When Zr3Ti3B2S4 in P3m1 is calculated with r²SCAN, the E_form is -1.4 eV atom⁻¹.

When Tl2PdI4 in P21/c is calculated with r²SCAN+rVV10, the E_hull (compound itself excluded from the hull) is 32 meV per atom.

When Pb₅PdCs₂ in Cmcm is calculated with r²SCAN+rVV10, the D_calc is 7.07 g/cm³, the E_hull (compound itself excluded from the hull) is 48 meV per atom, the cohesion energy is 2.96 eV atom⁻¹ and the DOS at the Fermi level is 0.38 per eV per atom.

We ran r²SCAN on CrNa₂Cl₄ in P2₁/c and found that its D_calc is 2.53 g/cm³, its E_hull (compound itself excluded from the hull) is 5 meV per atom and its cohesion energy is 3.34 eV atom⁻¹.

We ran r²SCAN+rVV10 on Cs₂P₄S₁₁ in C2 and found that its total magnetic moment per atom is 0.0 μ_B/atom.

We ran r²SCAN on InTmF₆ in P6̄ (remark: 4f moments left out) and found that its total magnetic moment per atom is 0.0 μ_B/atom.

We ran r²SCAN on CrMnZnO₄ in C2/c and found that its largest atomic magnetic moment is 3.24 μ_B, its magnetic polarization J is 0.00 T and its energy of the lowest non-ferromagnetic order relative to the ferromagnetic state is -52 meV per magnetic atom.

When MnKBr₄ in P1̄ is calculated with r²SCAN, the E_form is -1.3 eV atom⁻¹.

We ran r²SCANh on HfMgLu₂O₆ in P2₁/c and found that its calculated Eg^dir is 6.69 eV and its D_calc is 9.19 g/cm³.

We ran r²SCAN+rVV10 on Ir₃Hf₅B in P6₃/mcm and found that its atomic volume is 17 Å3/atom.

When HfLi₂S₃ in Immm is calculated with r²SCAN, the r2SCAN electronic dielectric constant is 6.78.

When PaLi₇O₆ in R3 is calculated with r²SCAN+rVV10, the atomic volume is 10 Å3/atom.

We ran HSE on tetragonal zirconium oxysulfide and found that its calculated bandgap is 1.6 eV.

When TaZnO₃F in P2₁ is calculated with G0W0@r²SCAN (with r²SCAN's spin-orbit coupling added), the calculated minimum direct band gap (G0W0+SOC) is 5.76 eV and the calculated energy difference between the lowest direct and fundamental quasiparticle gaps (G₀W₀ including spin–orbit coupling) is 0.00 eV.

When Bi₂PrO₄I in P4/mmm is calculated with GGA-PBE, the atomic volume is 20 Å3/atom. As measured, it has a volume of 18.94 Å³/atom (diffraction).

We ran GGA-PBE on Mn₃Si (trimanganese silicide) in Pm3̄n and found that its D_calc is 7.21 g/cm³, its E_hull (compound itself excluded from the hull) is 70 meV per atom, its cohesion energy is 4.30 eV atom⁻¹ and its DOS at the Fermi level is 1.26 per eV per atom. Experimentally, Mn3Si (low temperature form, Fm-3m) has a density of 6.71 g/cm³ (pycnometry).